Task: estimate the DFT (r2SCAN) result for trigonal WMo3S3Se5 in P3m1, no. 156.
Answer: effective mass of electrons 0.60 m0

Task: estimate the PBE+D3 result for SiGe2N4 in P21/m (remark: doubtful: it includes the strain energy of another functional's geometry).
Answer: ΔH_f -0.45 eV per atom

Q: What does DFT (PBEsol) give for cubic ZrSn3C4 in P-43m, no. 215 (+1% [001] uniaxial strain) (remark: without LO-TO splitting)?
A: The highest optical phonon frequency at Γ is 690 cm^-1.

Q: What does AM05 give for MgPb2TeO6 in Fm-3m (remark: doubtful)?
A: The hole effective mass (harmonic mean over directions) is 1.512 m0.

Measurements on NaNO3 (R-3c) find a volume of 12.50 Å³/atom (diffraction).
Task: estimate the DFT (PBE) result for calcite-type sodium nitrate.
Answer: volume 13.1 A^3/atom

When unstrained Li2ZnSnS4 (phase not stated) is measured, the density is 3.173 g/cm³ (calculated from X-ray cell).
Q: What does DFT (PBE) give for tetragonal Li2ZnSnS4 in I-42m, no. 121 (-1.5% [100] uniaxial strain)?
A: The unit-cell parameter c is 11.61 Å, the ρ is 3.136 g/cc, the mean distance to the closest neighbouring atom is 2.392 Å, the smallest first-neighbour distance of tin is 2.434 Å, the longest Sn–neighbour distance in the first coordination sphere is 2.434 Å and the average strain perpendicular to the loading direction is 0.623 %.

Q: What does PBE0 give for trigonal CdHgSTe in P3m1, no. 156?
A: The theoretical lowest direct bandgap is 0.506 eV.

Task: estimate the PET-OMAD-S (machine-learned potential) result for tetragonal TiMoRu2 in P4/mmm, no. 123.
Answer: bulk modulus B_0 250 GPa

Task: estimate the PBE+D2 result for hexagonal KSr2AsBr2 in P-6m2, no. 187.
Answer: ΔH_f -1.72 eV per atom

Experimentally, CdTe (F-43m) has a volume of 34.01 Å³/atom (diffraction).
Q: What does DFT (PBEsol) give for hexagonal cadmium telluride in P63mc, no. 186?
A: The volume is 33.9 A^3/atom.

Task: estimate the DFT (PBEsol) result for PbZrO3 in P4mm (+1.5% biaxial strain in the (001) plane, other dimensions held).
Answer: lowest optical phonon frequency at Γ (imaginary shown as negative) -61.33 cm^-1

Task: estimate the DFT (PBEsol) result for a sheet of LiSbSe2.
Answer: lowest optical phonon frequency at Γ (imaginary shown as negative) -36.81 cm^-1

Q: What does DFT (PBEsol) give for orthorhombic Mn3CoNi8 in Pmmm, no. 47?
A: The total magnetic moment per atom is 1.15 μB/atom.

Task: estimate the DFT (PBE) result for InAl3P2As2 in R3m (-2.25% biaxial strain in the (0001) plane).
Answer: effective mass of electrons 0.33 m0

Q: What does PET-OMAD-S (machine-learned potential) give for hexagonal strontium hydride chloride in P63/mmc, no. 194?
A: The lowest optical phonon frequency at Γ (imaginary shown as negative) is 84.52 cm^-1.

Task: estimate the PBE+D3(BJ) result for rhombohedral GaAlAsSb in R3m, no. 160 (+2% (0001) biaxial strain).
Answer: lowest optical phonon frequency at Γ (imaginary shown as negative) 53.18 cm^-1

Q: What does DFT (LDA) give for orthorhombic Ge3SiO8 in Cmmm, no. 65?
A: The hole effective mass (harmonic mean over directions) is 1.319 m0.

Q: What does MACE-MPA-0 (machine-learned potential) give for In2GaAlS6 in Cm (remark: without LO-TO splitting)?
A: The highest optical phonon frequency at Γ is 353 cm^-1.

Q: What does DFT (PBEsol) give for trigonal WTiS3Se in P3m1, no. 156 (cell parameters taken from WSnS3Se)?
A: The theoretical band gap is 0.00 eV.

Q: What does PBE+U give for monoclinic Mn3Nb2O8 in C2/c, no. 15?
A: The unit-cell edge length a is 9.351 Å, the lattice parameter b is 8.525 Å, the unit-cell parameter c is 9.757 Å and the conventional unit cell angle β is 114.6 degrees.

Q: What does DFT (LDA) give for TaCoW2 in F-43m (remark: not the ground state)?
A: The near-Fermi-level density of states (DOS, window half-width ≈ 0.2 eV) is 0.979 states/eV per atom, the mean Fermi velocity ⟨v_F⟩ is 2.769 10⁵ m/s, the spin polarization ratio near the Fermi energy is -1.37 % and the largest atomic spin magnetic moment is 1.011 μB.

Task: estimate the rev-vdW-DF2 result for a sheet of Pb4SSeTe2 (remark: doubtful).
Answer: lattice parameter b 4.521 Å

Experimentally, Fe (Im-3m) has an ordered moment of 2.2 μB (for Fe, by neutron scattering).
Q: What does SCAN give for ferrite (iron)?
A: The near-Fermi-level density of states (DOS, window half-width ≈ 0.2 eV) is 0.915 states/eV per atom, the mean Fermi velocity ⟨v_F⟩ is 3.933 10⁵ m/s, the spin polarization ratio near the Fermi energy is -45.70 % and the largest atomic spin magnetic moment is 2.615 μB.

Task: estimate the DFT (PBE) result for hexagonal TaWCo6 in P-6m2, no. 187 (-1% (10-10) biaxial strain).
Answer: volume 11.6 A^3/atom